First-principles data

We ran r2SCAN on hcp Cu [P6_3/mmc] and found that its elastic constant C33 is 287.6 GPa, its elastic constant C44 is 46.78 GPa, its transverse speed of sound in a polycrystal is 2.483 km/s and its elastic Debye temperature is 368.0 K. Experiment gives Cu (Fm-3m) a transverse speed of sound of 2.26 km/s (polycrystal, 293 K). Experiment gives Cu (phase not stated) a Debye temperature of 343 K (low temperature limit).
We ran LDA on AlNbO4 [F-43m] and found that its electron effective mass is 2.23 m_e.
When Nb4AsP3 [Pmm2] (-4.5% biaxial strain in the (001) plane) is calculated with HSE06, the lowest optical phonon at the zone centre (negative if imaginary) is 78.56 cm⁻¹.
When ordered Hf0.5Ti1.5N [Imma] is calculated with PET-MAD-S 1.6 (machine-learned potential), the volume is 13.1 Å³/atom.
When CuBO2 [I-42d] is calculated with HISS, the theoretical smallest direct gap is 4.211 eV.
We ran r²SCAN+D3(BJ) on HfW2S6 [P-31m] and found that its volume is 19.0 Å³/atom.
We ran optB88-vdW on Hf4BN3 [Pm-3m] and found that its theoretical band gap is 0.00 eV.
We ran HSE06 on α-BiFeO3 and found that its lattice constant a is 5.577 Å, its lattice constant c is 13.98 Å, its density is 8.276 g/cm³, its mean distance to the nearest neighbour is 2.002 Å and its longest distance from O to its first shell of neighbours is 2.552 Å. Measurements on BiFeO3 (R3c) find a = 5.581, c = 13.876 Å (rhombohedral perovskite, 298 K) and a density of 8.331 g/cm³ (perovskite, from unit-cell volume).
When Ti4RhPd [P4/mmm] is calculated with r2SCAN, the resistivity at 300 K is 22.6 μΩ cm.
When In2Ga4NP4As [P1] is calculated with PBEsol, the shear modulus (Hill average) is 45.24 GPa, the Young's modulus (Hill average) is 115.0 GPa, the highest zone-centre vibration of the computed cell is 536.7 cm⁻¹, the energy of mixing from In6NP4As and Ga6NP4As in the R3 structure is -5.654 meV/atom, the Poisson's ratio (Hill average) is 0.271 and the Vickers hardness (empirical estimate) is 6.832 GPa.
We ran PET-OMAD-S+D3(BJ) (machine-learned potential) on α-WCl6 (2 GPa) and found that its volume is 21.3 Å³/atom. In experiments on WCl6 (R-3) at ambient pressure, the volume is 25.50 Å³/atom (diffraction).
When Ga6PSb5 [P3m1] is calculated with PET-MAD-S 1.6 (machine-learned potential), the shear modulus (Hill average) is 32.54 GPa, the Young's modulus (Hill average) is 80.87 GPa, the elastic constant C11 is 97.70 GPa, the elastic constant C12 is 34.73 GPa, the elastic constant C13 is 21.85 GPa and the elastic constant C33 is 119.6 GPa.
When ordered In0.6Ga0.4N [R3m] is calculated with r²SCAN+SOC (remark: doubtful: it includes the strain energy of another functional's geometry), the formation energy is -0.23 eV/atom.
We ran SevenNet-l3i5 (machine-learned potential) on CaB2HfO6 [R-3c] and found that its formation energy is -2.98 eV/atom.
We ran SOGGA on Ti6ReMoNi4 [I4/mmm] and found that its volume is 13.7 Å³/atom.
We ran r2SCAN on Al2B4N5P [R3] and found that its volume is 8.8 Å³/atom.
When KNa2TlBr3Cl [Pm] is calculated with PET-OMat-S+D3(BJ) (machine-learned potential), the transverse speed of sound in a polycrystal is 1.597 km/s and the elastic Debye temperature is 171.5 K.
When Ru7Ir [P-6m2] is calculated with BLYP, the density of states within about 0.2 eV of the Fermi level is 0.789 states/eV per atom.
We ran vdW-DF-cx on Ta2Ag [P4/nmm] (at the lattice parameters of Ta2Pd) and found that its density of states within about 0.2 eV of the Fermi level is 0.628 states/eV per atom.
We ran PBEsol on Zr4PdHg [P4/mmm] (remark: without LO-TO splitting) and found that its highest zone-center phonon is 214 cm-1.
When Sn3P4 [P-43m] is calculated with PET-OMat-S (machine-learned potential), the longitudinal speed of sound in a polycrystal is 4.140 km/s, the transverse speed of sound in a polycrystal is 2.483 km/s and the elastic Debye temperature is 276.8 K.
When ZrTiSnTe6 [P3m1] is calculated with HSE06+D3(BJ), the density of states within about 0.2 eV of the Fermi level is 0.234 states/eV per atom.
When ordered PbS0.2Se0.6Te0.2 [I4mm] (under uniaxial strain of -2.25% in the [001] direction, other dimensions fixed) is calculated with r2SCAN, the theoretical smallest direct gap is 0.516 eV.
We ran SOGGA11-X on InGaAsP [P-4m2] and found that its theoretical smallest direct gap is 2.814 eV.